Computed values

Task: estimate the DFT-r2SCAN result for SrRu$_2$Si (P2$_1$/m).
Answer: volume 23 Å³ per atom

Q: What does DFT-r2SCAN give for CaCdSe$_2$ (Pnma)?
A: The volume is 25 Å³ per atom.

Q: What does DFT-r2SCAN give for Li$_5$Al$_2$CrNb$_2$O$_{10}$ (R$\bar{3}$m)?
A: The volume is 9 Å³ per atom.

Q: What does DFT-r2SCAN give for Sr$_2$Al$_5$ (Cmcm) (spin polarisation off)?
A: The volume is 26 Å³ per atom.

Task: estimate the r2SCAN+rVV10 result for YBiHfO5 (Pna21).
Answer: volume 14 Å³ per atom

Task: estimate the r2SCAN+rVV10 result for ZnCO$_3$·5H$_2$O (P$\bar{1}$).
Answer: volume 8 Å³ per atom

Q: What does r2SCAN+U give for SrMnO$_2$ (Pnma)?
A: The volume is 14 Å³ per atom.

Task: estimate the r2SCAN+U result for diiron nickel tetraoxide (I2$_1$2$_1$2$_1$).
Answer: volume 11 Å³ per atom

Q: What does r2SCAN+U give for In$_2$CrO$_3$ (P$\bar{1}$)?
A: The volume is 15 Å³ per atom.

Task: estimate the DFT-r2SCAN result for Sr$_3$Y$_2$P$_4$ (C2/m).
Answer: volume 28 Å³ per atom

Task: estimate the DFT-r2SCAN result for BaNiTe$_3$ (P2$_1$/m).
Answer: volume 32 Å³ per atom

Q: What does r2SCANh give for Lu$_2$MgTaO$_5$N (P2$_1$)?
A: The volume is 12 Å³ per atom.

Task: estimate the DFT-r2SCAN result for CuMgGe$_3$N$_5$ (P2$_1$).
Answer: volume 11 Å³ per atom

Q: What does r2SCAN+rVV10 give for Sb$_2$SiS$_5$ (P2$_1$/c)?
A: The volume is 27 Å³ per atom.

Task: estimate the r2SCAN+rVV10 result for Cr$_2$Se$_2$S (C2/c).
Answer: volume 19 Å³ per atom

Q: What does DFT-r2SCAN give for Ba$_3$YN$_3$ (Cmc2$_1$)?
A: The volume is 23 Å³ per atom.

Task: estimate the r2SCAN+U+rVV10 result for VMoI$_6$ (P4$_2$/m).
Answer: volume 38 Å³ per atom

Task: estimate the DFT-r2SCAN result for Rb2N2Cl (Pmmm).
Answer: volume 29 Å³ per atom

Q: What does r2SCAN+rVV10 give for GaCrMoTe$_4$ (P3)?
A: The volume is 28 Å³ per atom.

Q: What does r2SCAN+U give for CrOsTcO$_6$ (R3)?
A: The volume is 11 Å³ per atom.

Task: estimate the DFT-r2SCAN result for Nb$_8$Ge (Fmmm).
Answer: volume 18 Å³ per atom

Q: What does DFT-HSE06 give for disilver selenide (C2/m) (spin polarisation off)?
A: The volume is 26 Å³ per atom.
When Ag2Se (P212121) is measured, the volume is 19.80 Å³/atom (diffraction).

Task: estimate the DFT-r2SCAN result for Rb$_3$Y$_2$(AsO$_4$)$_3$ (R$\bar{3}$c).
Answer: volume 17 Å³ per atom

Q: What does DFT-r2SCAN give for Cu2RuWO6 (P2/c)?
A: The volume is 13 Å³ per atom.